Mg₂Se₅TeZn₄ (Cm) was studied in r²SCAN, where its volume equals 24.9 Å³/atom.
Within GGA-PBEsol, CdHgS₄Zn₂ (C2) is found to have a volume of 21.9 Å³/atom.
CS₂ (P4₂/mnm) (at a pressure of 3 GPa) was studied in r2SCAN+D3(BJ), where its volume equals 21.1 Å³/atom.
C40 NbSi₂ was studied in r2SCAN+rVV10, where its volume equals 14.5 Å³/atom. Experiment gives NbSi2 (P6422) a volume of 14.60 Å³/atom (diffraction).
HfO₈Sb₂Sr (P3̄m1) was studied in MACE-MPA-0 (machine-learned potential), where its volume equals 17.3 Å³/atom.
Within r²SCAN, Sr2Au6In (Fm-3m) (at 1 GPa) is found to have a volume of 23.6 Å³/atom.
Within rVV10, C3H12AlN (R3m) (+2.4% biaxial strain in the (11-20) plane) is found to have a volume of 9.1 Å³/atom.
Within GGA-PBEsol, RbTl2TaSe4 (I-42m) is found to have a volume of 31.3 Å³/atom.
Within GGA-PBE, CCo₃LaPt (P6/mmm) is found to have a volume of 13.5 Å³/atom.
O₈Pb₆Sn (Fm3̄m) was studied in PBEsol+D3(BJ), where its volume equals 17.3 Å³/atom.
Within SevenNet-0+D3(BJ) (machine-learned potential), C₇H₉NO₂S (P1) (at a pressure of 1 GPa) is found to have a volume of 8.6 Å³/atom. In experiments on C7H9NO2S (P1) at ambient pressure, the volume is 10.14 Å³/atom (295 K, diffraction).
Within PET-OMat-S (machine-learned potential), Cd₂Mg₄Se₃Te₃ (P3m1) is found to have a volume of 31.4 Å³/atom.